First-principles data

NaCa2PO (P4/mmm) / GGA-PBEsol (remark: without LO-TO splitting) / highest zone-center phonon: 491 cm⁻¹
SrAlB2O6 (R-3), on the lattice of SrInB2O6 / MACE-MPA-0 (machine-learned potential) (remark: without LO-TO splitting) / highest zone-center phonon: 1026 cm⁻¹
KCoSe2 (R3m) / HSE06 (remark: without LO-TO splitting) / highest zone-center phonon: 295 cm⁻¹
Cd5S3Se2 (I-4m2) / r²SCAN (remark: without LO-TO splitting) / highest zone-center phonon: 281 cm⁻¹
Mo3Cu (P2/m) / WC (remark: without LO-TO splitting) / highest zone-center phonon: 243 cm⁻¹
iridium monoboride (IrB) (P-6m2) / LDA (remark: without LO-TO splitting) / highest zone-center phonon: 574 cm⁻¹
CaLu2O4 (Fd-3m) / r²SCAN (remark: without LO-TO splitting) / highest zone-center phonon: 590 cm⁻¹
NbPt2 (Immm), +1% uniaxial strain along [010] / CHGNet 0.3.0 (machine-learned potential) (remark: doubtful: it relaxed to a cell whose proportions differ from the given one's by over 8%; without LO-TO splitting) / highest zone-center phonon: 115 cm⁻¹
ε-Ag3Sn (Pmmn), +1.5% uniaxial strain along [010], other dimensions held / GGA-PBEsol (remark: without LO-TO splitting) / highest zone-center phonon: 158 cm⁻¹
Ca3S2Te (P-3m1), -0.75% biaxial strain in the (0001) plane / r²SCAN (remark: without LO-TO splitting) / highest zone-center phonon: 299 cm⁻¹
MgZnTe2 (I-42d) / HSE06 (remark: without LO-TO splitting) / highest zone-center phonon: 259 cm⁻¹
LaAgCdSb2 (P3m1), at 2 GPa / PET-OMat-S+D3(BJ) (machine-learned potential) (remark: without LO-TO splitting) / highest zone-center phonon: 154 cm⁻¹
MgAu2Sn (P4/mmm) / BEEF-vdW (remark: without LO-TO splitting) / highest zone-center phonon: 176 cm⁻¹
4H-silicon carbide (P6_3mc), +1% biaxial strain in the (10-10) plane / GGA-PBEsol (remark: without LO-TO splitting) / highest zone-center phonon: 888 cm⁻¹; vs expt.: unstrained SiC (3-layer polytype, F-43m): highest zone-centre phonon 795 cm⁻¹ (Raman)
In2Al4P3As3 (P3m1), +2% biaxial strain in the (0001) plane / GFN1-xTB (tight binding) (remark: without LO-TO splitting) / highest zone-center phonon: 423 cm⁻¹
Rh4NiIrAl6 (I4/mmm) / r²SCAN (remark: without LO-TO splitting) / highest zone-center phonon: 387 cm⁻¹
B2AsSb (R3m), -1.5% uniaxial strain along [1-100] / GGA-PBEsol (remark: without LO-TO splitting) / highest zone-center phonon: 679 cm⁻¹
RbCrS2 (R3m), +2% biaxial strain in the (10-10) plane, other dimensions held / SevenNet-l3i5 (machine-learned potential) (remark: without LO-TO splitting) / highest zone-center phonon: 285 cm⁻¹
TaRuNiCu (Pmmm), -0.8% biaxial strain in the (001) plane / PET-OMat-S (machine-learned potential) (remark: without LO-TO splitting) / highest zone-center phonon: 253 cm⁻¹
Ir7Zn (Fm-3m) / GGA-PBEsol (remark: without LO-TO splitting) / highest zone-center phonon: 217 cm⁻¹
zinc blende SiGe, +2.4% biaxial strain in the (110) plane, other dimensions held / GFN1-xTB (tight binding) (remark: without LO-TO splitting) / highest zone-center phonon: 309 cm⁻¹; vs expt.: Si0.5Ge0.5 (diamond-type random alloy, Fd-3m): highest zone-centre phonon 490 cm⁻¹ (film, 300 K, Raman scattering)
SrCaAuSb (F-43m) / GGA-PBEsol (remark: without LO-TO splitting) / highest zone-center phonon: 153 cm⁻¹
strontium aluminum tantalate (Sr2AlTaO6) (Fm-3m), on the lattice of Ba2AlTaO6 / r2SCAN+D3(BJ) (remark: without LO-TO splitting) / highest zone-center phonon: 798 cm⁻¹
SnN (P-62m) / SevenNet-0 (machine-learned potential) (remark: without LO-TO splitting) / highest zone-center phonon: 582 cm⁻¹